compound  symmetry  case  theory  result  measured
olivine-type Mg2SnS4  -  uniaxial strain ∥ [010]: +2.4%  HSE06@PBE  computed minimum direct band gap 3.055 eV  unstrained Mg2SnS4 (orthorhombic, Pnma): band gap = 2.05 eV (approximate)
Ta3NbN4O4  #8  -  r2SCAN  distance from niobium to the closest atom in its first coordination shell 1.901 Å; first-shell Nb bond distance (max.) 2.245 Å  -
Co3Fe  #221  -  PBE  Debye temperature from elastic constants 466.6 K  -
Na6SiWO8  #3  -0.5% isotropic strain within the (100) plane  PET-OMAD-S (machine-learned potential)  volume per atom 12 A^3/atom  -
SrTl  Pm-3m  -  SevenNet-l3i5 (machine-learned potential)  volume per atom 35 A^3/atom  volume = 32.92 Å³/atom (diffraction)
Mg4SnN4  #215  -  PBE  volume per atom 13 A^3/atom  -
rutile-type WO2  -  -  r2SCAN+rVV10  average DOS within approximately ±0.2 eV of the Fermi level 0.239 states/eV per atom  -
MoO2Br2  #9  +1.5% shear deformation between [001] and [010]  LDA  hole eff. mass (directional harmonic avg.) 0.814 m_e; E(ε) − E(0) 0.429 meV atom⁻¹; shearing stress (τ) 0.431 GPa  -